According to DFT-PBE, SnSiGeC (R3m) has a lattice constant a of 3.772 Å, a lattice constant c of 18.56 Å, a density of 5.041 g/cm³ and a mean distance to the nearest neighbour of 2.112 Å.

At the DFT-PBEsol level, Ti2SrEuO6 (I-42m) shows an energy of formation of -3.31 eV/atom.

At the PET-OMAD-S+D3(BJ) (machine-learned potential) level, ordered Hf0.75Ti0.25O2 (I-42m) (at 8 GPa) shows a volume of 10.1 Å³/atom.

According to GW (G0W0 from PBE), B4N3P (Cm) has a calculated band gap of 2.29 eV.

According to DFT-PBE, D019 SnFe3 (P63/mmc) has a lattice constant a of 5.463 Å, a lattice constant c of 4.311 Å, a density of 8.531 g/cm³, a mean distance to the nearest neighbour of 2.536 Å, a shortest distance from Sn to its first shell of neighbours of 2.736 Å and a longest distance from Sn to its first shell of neighbours of 2.763 Å. Experimentally, SnFe3 (P63/mmc) has a = 5.46, c = 4.36 Å (DO19).

According to DFT-PBEsol, ordered In0.2Al0.8P (R3m) (+0.5% uniaxial strain along [0001]) has a hole mass (harmonic mean over directions) of 0.359 m_e, an energy relative to the unstrained cell of 0.223 meV/atom and a uniaxial stress, positive in tension of 0.688 GPa.

At the DFT-PBEsol level, SrTiO3 (Imma) (-0.5% uniaxial strain along [100]) shows a volume of 11.8 Å³/atom. Experimentally, unstrained SrTiO3 (Pm-3m) has a volume of 11.85 Å³/atom (diffraction).

According to DFT-PBEsol, SnGeSi8C10 (Pm) (+1.8% shear strain between [001] and [010]) has a mean distance to the nearest neighbour of 1.897 Å, a shortest distance from C to its first shell of neighbours of 1.852 Å and a longest distance from C to its first shell of neighbours of 2.136 Å.

According to DFT-PBE, NbScPb2O6 (Pmm2) (remark: doubtful) has a mean electron mass of 0.93 m_e.

According to DFT-PBEsol, Sc2GaN3 (P3m1) has a density of 4.484 g/cm³, a mean distance to the nearest neighbour of 2.079 Å, a lattice constant a of 3.601 Å, a lattice constant c of 13.30 Å and a mean distance from the Sc site to its 4 nearest neighbours of 2.109 Å.

According to DFT-PBE, InScNP (P3m1) has a lowest optical phonon at the zone centre (negative if imaginary) of 91.64 cm⁻¹.

At the DFT-PBE level, RhFeSc (Imma) (+3% biaxial strain in the (001) plane, other dimensions held) shows a net moment of 0.77 μB/atom.